First-principles data

Task: estimate the HISS result for hexagonal lanthanum bromide (at the r2SCAN+rVV10 geometry).
Answer: calculated band gap 5.10 eV
Measurements on it find an optical gap of 5.4 eV (10 K, synchrotron luminescence excitation spectra).

Q: What does HSE06, changed by as much as spin-orbit coupling changes the semilocal one give for wurtzite cadmium selenide (at the r2SCAN+rVV10 geometry)?
A: The calculated band gap is 1.47 eV.
As measured, it has a band gap of 1.73 eV (wurtzite).

Task: estimate the PBE0 result for CaF2 (Fm-3m).
Answer: calculated band gap 10.13 eV
Experiment gives CaF2 (Fm-3m) a band gap of 12.0 eV.

Task: estimate the CAM-B3LYP result for Ruddlesden-Popper strontium orthotitanate (structure relaxed at the r²SCAN level).
Answer: calculated band gap 6.62 eV
When Sr2TiO4 (I4/mmm) is measured, the band gap is 3.52 eV (powder, 295 K, diffuse reflectance).

Task: estimate the hybrid DFT (HSE06) result for Mn3Ta2O8 (I41/a).
Answer: calculated band gap 3.82 eV

Task: estimate the PBE0 result for cubic hafnium(IV) nitride.
Answer: calculated band gap 2.65 eV
Measurements on it find a band gap of 1.8 eV (at an unstated temperature, by x-ray absorption and emission).

Task: estimate the DFT (PBE) result for BiTaO₄ (bismuth tantalate) (Pnna).
Answer: calculated band gap 3.04 eV
When BiTaO4 (phase not stated) is measured, the band gap is 2.6 eV.

Q: What does HSE06+D3 give for YAG (YAG) (Ia-3d)?
A: The calculated band gap is 6.31 eV.
Experimentally, it has an optical gap of 6.2 eV (garnet, approximate, ultraviolet absorption).

Q: What does hybrid DFT (HSE06) give for CeMoO₄Cl (Pc)?
A: The calculated band gap is 2.96 eV.

Q: What does HSE06 with spin-orbit coupling give for Li₂SiO₃ (lithium metasilicate) (Cmc2₁) (structure relaxed at the r²SCAN level)?
A: The calculated band gap is 7.17 eV.

Task: estimate the SCAN result for marcasite-type ruthenium diphosphide.
Answer: calculated band gap 0.67 eV
When it is measured, the optical gap is 0.8 eV (single crystal, 298 K, contains 0.85 wt% Sn from flux, optical absorption edge).

Task: estimate the CAM-B3LYP result for calcite-type iron borate (R-3c) (structure optimized with r2SCAN+U).
Answer: calculated band gap 6.81 eV

Q: What does r²SCAN0 give for orthorhombic lead hafnate (Pbam)?
A: The calculated band gap is 4.92 eV.
In the lab, it shows a band gap of 3.4 eV (perovskite, optical measurement).

Q: What does G0W0@r²SCAN, plus r²SCAN's shift by spin-orbit coupling give for In(OH)₃ (indium hydroxide) (R-3) (structure relaxed at the r²SCAN level)?
A: The calculated band gap is 5.64 eV.
In the lab, In(OH)3 (Im-3) shows a band gap of 5.15 eV.

Task: estimate the hybrid DFT (HSE06) result for Ba₃GeS₅ (Pnma).
Answer: calculated band gap 3.22 eV
Experimentally, it has a band gap of 3.0 eV (orthorhombic, single crystal).

Q: What does BEEF-vdW give for L21 Ru₂TiSi?
A: The calculated band gap is 0.00 eV.
In experiments on it, the band gap is 0.24 eV (polycrystal).